DFT results

r2SCAN meta-GGA predicts that the (100) surface plane of CrMoW (space group P4/nmm) (6.1 Å thick film) has a surface energy of 3.63 J/m2. r2SCAN+D3(BJ)-ATM gives a 2D form of Mo3W2S2Se8 (space group Cm) (1 layer thick) a hole mass (harmonic mean over directions) of 0.520 m_e. HSE06 hybrid DFT predicts that the (010) surface plane of AlAg5 (space group Cmmm) (12.1 Å thick film) has a theoretical band gap of 0.00 eV. HSE06 hybrid DFT predicts that the (010) surface of YWN3 (space group Pmc21) (11.8 Å film) has a surface energy of 0.97 J/m2. PBEsol+DMFT predicts that Zn2VO4 (space group Fd-3m) has a largest lasting moment of a d shell in the paramagnet of 0.975 μB and a largest instantaneous moment of a d shell of 1.550 μB. vdW-DF predicts that As substituting for Te (site 2 of 4) in Pb3Sn2SeTe4 (space group Cm) (1 in 12) (remark: doubtful: it includes the strain energy of another functional's geometry) has a substitution energy of 1.35 eV. DFT (PBEsol) gives Fe substituting for Ni (site 1 of 2) in CoPt3Ni2Si6 (space group P4mm) (1 in 8) a substitution energy of 0.02 eV. HISS+SOC gives Ni2Pt8RuIrSi8 (space group Pm) a theoretical band gap of 0.00 eV. r2SCAN meta-GGA gives In2Ba3O6 (space group I4/mmm) a lattice constant a of 4.207 Å and a lattice constant c of 21.65 Å. In experiments on it, a = 4.187, c = 21.704 Å (diffraction). MACE-MPA-0 (machine-learned potential) predicts that neutral antisite Ga on the In sublattice (Ga_In) in Al3Ga4InN8 (space group Pm) (64-atom supercell, referenced to the pure elements) has a formation energy of -1.61 eV. r2SCAN meta-GGA predicts that MnPd2O6 (space group P-31m) has a hole mass (harmonic mean over directions) of 3.063 m_e and a largest spin moment on one atom of 2.875 μB. SevenNet-0 (machine-learned potential) gives a neutral In vacancy (V_In) (site 2 of 4) in Ga2In4Se5S (space group P3m1) (36-atom supercell, referenced to the pure elements) (remark: doubtful: it includes the strain energy of another functional's geometry) a formation energy of 1.58 eV.